CaCu3Mn2Ru2O12 (space group C2/m) was studied in DFT (r2SCAN), where its atomic volume equals 9.8 A^3/atom.
Within HSE06+D3, trigonal In2S3 (space group P-3m1) is found to have an atomic volume of 21.7 A^3/atom. Experiment gives In2S3 (R-3c) a volume of 21.83 Å³/atom (diffraction).
thiogallate-type Al2CdSe4 was studied in DFT (r2SCAN), where its atomic volume equals 26.1 A^3/atom. Measurements on Al2CdSe4 (I-4) find a volume of 25.20 Å³/atom (diffraction).
Within vdW-DF3-opt2, tetragonal Ta3Se2 (space group I4/mmm) is found to have an atomic volume of 19.3 A^3/atom.
Within r2SCAN+rVV10, monoclinic Ni3Te2 (space group P21/m) is found to have an atomic volume of 17.0 A^3/atom. Measurements on it find a volume of 17.41 Å³/atom (diffraction).
Within r2SCANh, CaSnSiO5 (space group C2/c) is found to have an atomic volume of 12.2 A^3/atom. Measurements on CaSnSiO5 (C2/c) find a volume of 12.13 Å³/atom (300 K, diffraction).
monoclinic MnLaSrSbO6 (space group Pc) was studied in r2SCAN+U, where its atomic volume equals 13.3 A^3/atom.
anti-bixbyite Mg3N2 was studied in r2SCAN+rVV10, where its atomic volume equals 12.2 A^3/atom.
orthorhombic ordered Sc0.25Al0.75N (space group Amm2) was studied in DFT (r2SCAN), where its atomic volume equals 11.4 A^3/atom.
BaCu2Ga (space group R-3m) was studied in DFT (r2SCAN), where its atomic volume equals 22.4 A^3/atom.
tetragonal Ga2SiO5 (space group I41/amd) was studied in DFT (r2SCAN), where its atomic volume equals 10.8 A^3/atom.
Within DFT (r2SCAN), orthorhombic Gd2SrO4 (space group Pnma) is found to have an atomic volume of 15.1 A^3/atom. In the lab, it shows a volume of 15.12 Å³/atom (diffraction).
Within DFT (r2SCAN), orthorhombic CoSmGe (space group Pnma) is found to have an atomic volume of 18.5 A^3/atom.
Within DFT (r2SCAN), trigonal MgSb4Se7 (space group P-3m1) is found to have an atomic volume of 27.1 A^3/atom.
monoclinic In2Mg3S6 (space group C2/m) was studied in DFT-PBEsol, where its atomic volume equals 19.9 A^3/atom.
Within DFT (r2SCAN), LaOsSi3 (space group I4mm) is found to have an atomic volume of 18.4 A^3/atom.